Computed values

Calculations on the neutral S vacancy (site 6 of 6) in monoclinic ScTaS$_{6}$ in Pm (32-atom cell, from the pure elements) with LDA (remark: doubtful: it includes the strain energy of another functional's geometry) yield a ΔE$_{f}$ of 3.82 eV.

With GGA-PBE, we obtain for a rhombohedral ordered HgS$_{0.5}$Te$_{0.5}$(11-20) slab in R3m (4.4 Å film) (remark: doubtful: it includes the strain energy of another functional's geometry) a surface energy σ of 0.03 J/m2.

Calculations on tetragonal Ba$_{2}$Sr$_{2}$Zr$_{2}$SnPbO$_{12}$ in P-4m2 with GGA-PBEsol (remark: doubtful) yield a hole effective mass (harmonic mean over directions) of 1.162 m_0.

With GGA-PBEsol, we obtain for rhombohedral TiAl$_{3}$O$_{6}$ in R3 an atomic volume of 9.1 Å^3/atom.

With LDA, we obtain for a Si atom occupying a P lattice site (site 1 of 3) in a sheet of germanium phosphide (1 in 18) an a-axis length of 3.602 Å, a unit-cell parameter b of 21.03 Å, an out-of-plane distance between the outermost atoms of 4.888 Å, a ⟨d⟩ from the doped site to its 3 NNs of 2.353 Å and a relative change in area per atom of 0.961 %.

With GGA-PBEsol, we obtain for the (110) surface of Li9Al4 in P-1 (13.0 Å film) a work function Φ of 3.71 eV.

With r²SCAN, we obtain for tetragonal TiRu$_{2}$Al in P4/mmm a D(E) averaged from about 0.4 eV below to about 0.4 eV above E$_{F}$ of 0.517 states/eV per atom.

With r²SCAN, we obtain for a P atom occupying a Se lattice site (site 2 of 5) in trigonal ordered WSe$_{1.25}$Te$_{0.75}$ in P3m1 (20% P) a calculated energy gap between occupied and unoccupied states of 0.000 eV.

With GGA-PBEsol, we obtain for Cu substituting for Hf in monoclinic HfO2 in P21/c (1 in 8) a net spin magnetization integrated over the cell of 1 Bohr magnetons and a maximum atom-resolved spin moment of 0.384 Bohr magnetons.

Calculations on Ruddlesden-Popper barium orthoplumbate in I4/mmm with r2SCAN+D3(BJ) yield a calculated VBM–CBM gap of 1.74 eV. Experiment gives it a band gap of 1.7 eV (tetragonal, powder).

Calculations on the (11-20) surface of CoPd in P-6m2 (4.0 Å film) with GGA-PBEsol yield a D(E) averaged from about 0.2 eV below to about 0.2 eV above E$_{F}$ of 1.371 states/eV per atom, a near-E$_{F}$ spin polarization of -77.54 % and a maximum atom-resolved spin moment of 2.013 Bohr magnetons.

With GGA-PBE, we obtain for NiAgAl2 in C2/m an atomic volume of 14.7 Å^3/atom.

Calculations on trigonal MoVS$_{2}$Se$_{2}$ in P3m1 with LDA yield a D(E) averaged from about 0.4 eV below to about 0.4 eV above E$_{F}$ of 0.383 states/eV per atom, a near-E$_{F}$ spin polarization of -9.46 % and a maximum atom-resolved spin moment of 0.407 Bohr magnetons.

Calculations on Mn3CoPt2Ni2 in C2/m with revPBE (remark: doubtful: it includes the strain energy of another functional's geometry) yield a mixing enthalpy with respect to Cmmm Co$_{2}$PtNi and Cmmm Mn$_{2}$PtNi of 29.46 meV per atom.

Calculations on neutral Si on the Sn site (site 1 of 2) in monoclinic SnGeSiN$_{4}$ in Pm (28-atom cell) with GGA-PBE yield a calculated maximum gap around the Fermi energy of 1.886 eV and a calculated energy gap between occupied and unoccupied states of 1.886 eV.

Calculations on the (100) surface of RbTlO in P4/nmm (10.2 Å film) with GGA-PBEsol yield an EA of 2.79 eV.

Calculations on an α-quartz silicon dioxide(0001) slab in P3$_{2}$21 (5.5 Å film) with HSE06@PBE yield a calculated VBM–CBM gap of 5.50 eV. When bulk SiO2 (P3121) is measured, the band gap is 8.6 eV (XPS valence edge plus core-level electron energy loss onset).

Calculations on a 2D slab of 2H-tungsten telluride in P6$_{3}$/mmc (3 layers) with HSE06@PBE yield a calculated VBM–CBM gap of 1.32 eV. When WTe2 (1T', 6-layer polytype) is measured, the band gap is 0.06 eV (quantum spin Hall monolayer on bilayer graphene/6H-SiC, ARPES).

With PBE0@PBE, we obtain for a zincblende gallium(III) nitride(110) slab (6.4 Å film) an EA of 3.70 eV. In experiments on GaN (P63mc), the electron affinity is 4.1 eV.

Calculations on a neutral native Mo interstitial in trigonal TiMoC in P3m1 (27-atom cell, from the pure elements) with GGA-PBE yield a ΔE$_{f}$ of 5.67 eV.

With LDA, we obtain for a cubic calcium fluoride(110) slab in Fm-3m (9.4 Å film) a surface energy σ of 0.82 J/m2. Experiment gives CaF2 (Fm-3m) a surface energy of 0.45 J/m² (298 K).

With PET-MAD-S 1.6+D3(BJ) (machine-learned potential), we obtain for an orthorhombic Zn$_{5}$S$_{3}$SeTe(100) slab in Imm2 (6.0 Å film) a surface energy σ of 0.62 J/m2.

Calculations on orthorhombic PtPd$_{3}$Si$_{4}$ in Cmc2$_{1}$ with GGA-PBE yield a D(E) averaged from about 0.4 eV below to about 0.4 eV above E$_{F}$ of 0.271 states/eV per atom.

Calculations on Mn substituting for Sc (site 3 of 3) in Sc7AlN8 in Cmmm (1 in 14) with GGA-PBE (remark: doubtful: the moment doesn't fit the electron count, so bands are partly filled on this k-mesh) yield a calculated energy gap between occupied and unoccupied states of 0.000 eV.

With MACE-MPA-0 (machine-learned potential), we obtain for triclinic Mg$_{3}$ZnSi$_{4}$N$_{8}$ in P1 an atomic volume of 10.8 Å^3/atom.

With MACE-MPA-0 (machine-learned potential), we obtain for a monoclinic ordered Zr$_{0.5}$Ti$_{0.5}$O$_{2}$(010) slab in Pc (15.0 Å film) a surface energy σ of 1.21 J/m2.

Calculations on an orthorhombic TiCu(100) slab in Pnma (5.2 Å film) with PET-OMAD-S (machine-learned potential) yield a surface energy σ of 1.94 J/m2.

Calculations on a tetragonal Co$_{2}$ZrSi$_{2}$(100) slab in I4/mmm (9.3 Å film) with r²SCAN yield a D(E) averaged from about 0.2 eV below to about 0.2 eV above E$_{F}$ of 0.836 states/eV per atom.

Calculations on the (110) surface of RuNiAl2 in P4/mmm (10.5 Å film) with GGA-PBE yield a work function Φ of 4.80 eV.

Calculations on the neutral Zn vacancy in orthorhombic Cd$_{2}$ZnS$_{3}$ in Imm2 (30-atom cell) with r²SCAN (remark: doubtful: the moment doesn't fit the electron count, so bands are partly filled on this k-mesh) yield a net spin magnetization integrated over the cell of 1.291 Bohr magnetons and a maximum atom-resolved spin moment of 0.172 Bohr magnetons.

Calculations on a (110)-oriented slab of RuFe (about 8 Å thick, with Rh for the outermost Ru) with LDA yield a net magnetization of 1.64 μB per atom.

With rev-vdW-DF2, we obtain for a neutral Li interstitial in 2H-SiC in P63mc (36-atom cell, C-rich) (remark: doubtful: it includes the strain energy of another functional's geometry) a ΔE$_{f}$ of 3.58 eV.